Simulation summary

## CdS3Sn2 (space group #139), I4/mmm ordered phase
TASK results
theoretical band gap: 0.00 eV

## Ir10NbV (space group #12)
PBEsol results
density of states within about 0.4 eV of the Fermi level: 0.710 states/eV per atom
shear modulus (Hill average): 223.3 GPa
Young's modulus (Hill average): 554.4 GPa
Poisson's ratio (Hill average): 0.241
longitudinal speed of sound in a polycrystal: 5.691 km/s
transverse speed of sound in a polycrystal: 3.323 km/s

## CuGa2PSe2 (space group #119)
PBEsol results
remark: without LO-TO splitting
highest zone-center phonon frequency: 353 cm⁻¹

## CoMnNi14 (space group #38), under uniaxial strain of -3.6% in the [010] direction
HSE06 results
net magnetic moment: 1.08 μB per atom

## F6NaRhSr (space group #149), +1.6% biaxial strain parallel to (0001)
PBEsol results
remark: doubtful
mean electron effective mass: 4.60 electron masses

## AlN (space group #216), 3 GPa
HSE06 results
volume: 10.3 Å³ per atom
measured: AlN (P63mc) at ambient pressure: volume 10.43 Å³/atom (diffraction)

## Be4MgTe5 (space group #119)
HSE06 results
remark: doubtful
mean electron effective mass: 0.36 electron masses

## Mo2O8W (space group #164)
PBEsol+DMFT results
largest lasting moment of a d shell in the paramagnet: 0.094 μB
largest instantaneous moment of a d shell: 1.591 μB
mass enhancement of the quasiparticles: 1.075

## TlIn4I5 (space group R-3m)
PBEsol results
formation energy: -0.58 eV per atom

## Ag3Cd (space group #194), +0.75% biaxial strain parallel to (0001)
MVS results
density of states within about 0.2 eV of the Fermi level: 0.247 states/eV per atom

## HoCoC (space group P42/mmc)
SevenNet-l3i5 (machine-learned potential) results
volume: 14.9 Å³ per atom

## Pb2HgSnSe2S2 (space group Pm)
PET-MAD-S 1.6 (machine-learned potential) results
remark: without LO-TO splitting
highest zone-center phonon frequency: 312 cm⁻¹

## Ba3Ni2O6 (space group I4/mmm)
MACE-MPA-0 (machine-learned potential) results
volume: 15.9 Å³ per atom

## P3RbZn4 (space group #166)
PBEsol results
remark: doubtful: the gap is so narrow that the bands may be inverted
hole mass (harmonic mean over directions): 0.209 m_e

## rock-salt HgO (space group Fm-3m), at 8 GPa
HSE12s results
density of states within about 0.2 eV of the Fermi level: 0.206 states/eV per atom
mean Fermi velocity: 3.613 10⁵ m/s

## As2CrCsS7 (space group #5)
PBEsol results
remark: not the ground state
net magnetic moment: 0.27 μB per atom